First-principles data

Ti2ZrBa3O9 (Amm2), P-on-O substitution (P_O) (next to 2 Ti), 11.1% P-doped
functional: DFT-PBE
remark: doubtful: the moment doesn't fit the electron count, so bands are partly filled on this k-mesh
theoretical largest E_g near the Fermi energy: 0.914 eV
theoretical highest occupied to lowest unoccupied eigenvalue gap: 0.000 eV

MgCl2 (P42/mnm), neutral Mg vacancy (V_Mg), 24-atom simulation cell, -1% equibiaxial strain parallel to (001)
functional: DFT-PBE
remark: doubtful: the moment doesn't fit the electron count, so bands are partly filled on this k-mesh
theoretical largest E_g near the Fermi energy: 4.671 eV
theoretical highest occupied to lowest unoccupied eigenvalue gap: 0.000 eV
experimental value: undoped MgCl2 (R-3m): band gap = 7.5 eV (estimated from Cl K X-ray emission and absorption spectra)

ZnSiN2 (R3m), neutral N vacancy (V_N) (next to 3 Si and 1 Zn), -1.2% biaxial strain in the (0001) plane of the ordered structure, 28-atom supercell
functional: PBEsol0
remark: doubtful
theoretical largest E_g near the Fermi energy: 0.645 eV

Mg4CaO5 (R-3m), neutral antisite Ca on the Mg sublattice (Ca_Mg) (site 2 of 2), 40-atom supercell
functional: PBE0
theoretical largest E_g near the Fermi energy: 6.830 eV
theoretical highest occupied to lowest unoccupied eigenvalue gap: 6.830 eV